Calculated properties

orthorhombic Al5TiHfSi(1 0 0) slab in Pmm2, #25
functional: r2SCAN meta-GGA
surface energy σ: 1.8 J m-2

TbReCo in Cmcm
functional: r2SCAN meta-GGA
remark: 4f moments left out; the magnetic order is undecided
maximum on-site magnetic moment: 1.53 Bohr magnetons
saturation magnetization: 0.02 T
magnitude of the spin polarisation P at the Fermi energy: 12 %
magnetic energy difference ΔE = E_other − E_FM (lowest-energy other order): -19 meV per magnetic atom

triclinic TiMnGeO5 in P-1, #2
functional: r2SCAN+U
lowest optical phonon frequency at Γ: 77 cm⁻¹

type-VIII clathrate elemental tin, no spin
functional: r2SCAN+rVV10
cell volume per atom: 38 A^3/atom
observed: Sn (I41/amd): volume 27.05 Å³/atom (diffraction)

Lu4Sc4OsIr7 in P-43m
functional: DFT (PBEsol)
bulk elastic modulus: 173 GPa

monoclinic W6O15N in Cm, #8
functional: r2SCAN meta-GGA
cell volume per atom: 13 A^3/atom

hexagonal palladium monotelluride
functional: DFT (PBEsol)
logarithmic average phonon frequency ω_log: 9.8 meV
clean-limit London penetration depth: 43 nm
clean-limit coherence length: 164 nm
Fermi-surface variation of the superconducting energy gap Δ: 38 %
λ⟨ω²⟩: 95 meV²

orthorhombic W10Pr5Si10C3 in Cmmm, #65
functional: r2SCAN meta-GGA
formation energy: -0.4 eV/atom

Mn2GaCr3Se8 in R-3m
functional: r2SCAN meta-GGA
bulk elastic modulus: 72 GPa

monoclinic In3Bi2O8(1 0 0) slab in C2/m, #12
functional: r2SCAN meta-GGA
surface energy σ: 0.2 J m-2

orthorhombic tin(II) tungstate
functional: HSE06 hybrid DFT
calculated E_g^dir: 2.41 eV
theoretical density: 7.31 g/cm3
signed distance to the hull of all other phases (positive above): 11 meV per atom
observed: SnWO4 (β, P213): optical gap 2.91 eV (powder, microcubes)

trigonal Ga4TeSe3 in P3m1, #156
functional: r2SCAN+D4
bulk elastic modulus: 29 GPa

monoclinic Na2W2O7 (disodium ditungstate) in C2, #5
functional: r2SCANh
remark: without LO-TO splitting
maximum zone-center phonon frequency (no LO-TO splitting): 911 cm⁻¹

monoclinic Sr3WO6 (tristrontium tungstate) in P2_1/c, #14, temperature: 300
functional: HSE06 hybrid DFT
κ_L,c (300 K, BTE, HSE06): 1.77 W m-1 K-1

tetragonal Be3As2 (beryllium arsenide) in P4_2/nmc, #137
functional: r2SCAN meta-GGA
elastic shear modulus: 65 GPa
Young's modulus E: 154 GPa

A15 Mo3Ge in Pm-3n
functional: r2SCAN, from the Fermi surface
mean free-carrier plasma frequency ω_pl: 5.77 eV

Cd2Te3I2Br2 in P-3m1
functional: r2SCAN+D4
formation energy: -0.5 eV/atom

Mg15NiO16 in P4/mmm
functional: r2SCAN+U
formation energy: -2.9 eV/atom

trigonal LaGeAsO6 in P312, #149
functional: r2SCAN meta-GGA
cell volume per atom: 12 A^3/atom

Na2WO3(TeO3) in P213
functional: HSE06 hybrid DFT
calculated E_g^dir: 4.89 eV
theoretical density: 4.99 g/cm3

hexagonal HfScN2 in P6_3/mmc, #194
functional: r2SCAN meta-GGA
mean interband contribution to Im ε between 800 and 2500 nm: 21.3
average C_abs/V of a small sphere in water (λ = 700–1350 nm): 7.2 μm² per μm³
average C_abs/V of a small sphere in water (λ = 400–700 nm): 27.5 μm² per μm³

monoclinic VCaKO4 in P2_1/c, #14
functional: HSE06 hybrid DFT
calculated bandgap: 5.7 eV

SrHfTi2O7 in I-4m2
functional: r2SCAN meta-GGA
theoretical density: 5.84 g/cm3
signed distance to the hull of all other phases (positive above): 59 meV per atom
cohesive energy (E_coh): 6.86 eV/atom

triclinic HgK in P-1, #2
functional: r2SCAN meta-GGA
net magnetic moment μ: 0.0 μB per atom

monoclinic Pd3NiSi4 in P2_1/m, #11
functional: isotropic Eliashberg theory in r2SCAN
isotropic Eliashberg T_c: 0.0 K

tetragonal Nb2Ta2SrO6 in P4/mmm, #123
functional: G₀W₀@r2SCAN
band narrowing at E_F from r2SCAN to G0W0: -1 %
occupied bandwidth from G₀W₀ on top of r²SCAN: 9.40 eV
Fermi-level renormalisation factor Z from single-shot GW on r²SCAN: 0.66

hexagonal Ba3AsN in P6_3/mmc, #194, temperature: 600, bands: hse06, doping: 19
functional: Boltzmann transport at a constant relaxation time (r2SCAN's bands fitted to HSE06's, with spin-orbit coupling)
thermopower at 600 K for 10¹⁹ cm⁻³ hole doping within the constant scattering time approximation: 283 uV/K
conductivity mass of holes (p = 10¹⁹ cm⁻³, T = 600 K): 0.47 m_0
p-type complexity factor N_v*K* at 600 K and p = 10¹⁹ cm⁻³: 0.9
p-type PF_max (600 K, τ = 10 fs): 10.8 μW/(cm K²)
peak thermoelectric power factor (PF) for holes along the most favourable axis at 600 K with a constant relaxation time of 10 fs: 18.4 μW/(cm K²)
p-type PF_best/PF_worst at 600 K and the optimal doping for the best axis: 2.8

Fe2Se3S in P21, (21-1) surface, no spin
functional: r2SCAN+rVV10
surface energy σ: 1.1 J m-2

Sr2LaCu3O7 in Pmmm, (103) surface
functional: r2SCAN meta-GGA
surface energy σ: 0.8 J m-2

rhombohedral MgAgLuTe3 in R3m, #160, temperature: 600, bands: hse06, carriers: electrons, doping: 19
functional: phonons at Γ and the response to a field (r2SCAN)
static relative permittivity supplied to AMSET: 12.7
effective polar-optical-phonon (POP) energy: 19 meV

tetragonal TaHfN in P4/nmm, #129
functional: r2SCAN meta-GGA
theoretical density: 14.69 g/cm3
signed distance to the hull of all other phases (positive above): 48 meV per atom
cohesive energy (E_coh): 7.60 eV/atom
density of states at the Fermi level: 0.44 per eV per atom

La8LuSc5Al2O24 in P-1
functional: a fit to the RPA's screening (on r2SCAN's bands)
inverse range of the dielectric screening: 1.43 Å⁻¹